First-principles data

Formula  Symmetry  Case  Method  Remark  Result  experiment
NbTlOBr4  C2  +1.6% biaxial strain in the (010) plane  B1WC  -  calculated direct gap Eg,dir 2.311 eV  -
ZrGeO4  Cm  on the lattice of TiGeO4  LDA+U  -  average electron effective mass 0.63 m_0  -
Cd4HgSe2Te3  R3m  -  MACE-MPA-0+D3(BJ) (machine-learned potential)  without LO-TO splitting  highest-frequency Γ mode without LO–TO splitting 177 cm⁻¹  -
Ag3Pt2  I4/mmm  -  HSE06  -  density of states within about 0.2 eV of the Fermi energy 0.306 states/eV per atom; isotropic shear modulus μ (Hill approximation) 43.99 GPa; VRH Young's modulus 119.8 GPa; C11 243.6 GPa; C12 81.39 GPa; C13 118.7 GPa  -
Mg2GeO4  C2/m  on the lattice of Mg2SnO4  HSE06  doubtful: a control may not isolate what it is meant to, or may not be quite as described  calculated energy band gap 4.36 eV  Mg2GeO4 (spinel, Fd-3m): optical gap = 5.1 eV (film, spectroscopic ellipsometry)
Hf3Br2Cl4  P3m1  -2.25% biaxial strain in the (0001) plane  HSE06+D3  doubtful: two programs disagree under rev-vdW-DF2  E_strain 13.79 meV/atom  -
Al4N2AsSb  Pmm2  -  PBEsol  -  min. optical phonon freq. at Γ (imag. as negative) 58.46 cm⁻¹  -
CoTaSc2  Imm2  -  r2SCAN  -  average volume per atom 18.2 A^3/atom  -
Ag2CaGeO4  I222  -  HSE06  doubtful: it includes the strain energy of another functional's geometry  ΔEf -1.44 eV atom⁻¹  -
FrKNaAuTe2  P3m1  -  PET-MAD-S 1.6 (machine-learned potential)  -  ΔEf -0.90 eV atom⁻¹  -
C10H8N3O6V  C2  -  r2SCAN+D3(BJ)-ATM  -  ΔEf -0.62 eV atom⁻¹  -
MnMg4Se4Te  I-4  -  HSE06  -  ΔEf -1.26 eV atom⁻¹  -
RbSeO2F  P21/m  +0.8% biaxial strain in the (001) plane  HSE06  -  average volume per atom 21.6 A^3/atom  -
CdPdCs2Br6  I4/mmm  -  HSE06  -  density 4.500 g/cm3; mean nearest-neighbor separation 2.762 angstrom; cell length a 7.756 angstrom; average distance from the Cd site to its 2 nearest neighbors 2.512 angstrom  -
CoMnB2  Pmc21  at 4 GPa  r2SCAN  -  net magnetic moment μ 0.56 μ_B/atom  Co0.5Mn0.5B (alloy, Pnma) at ambient pressure: saturation moment per atom = 0.4245 μB (VSM)
Si3CGe2  Imm2  at 6 GPa  PBEsol  -  average volume per atom 16.1 A^3/atom  -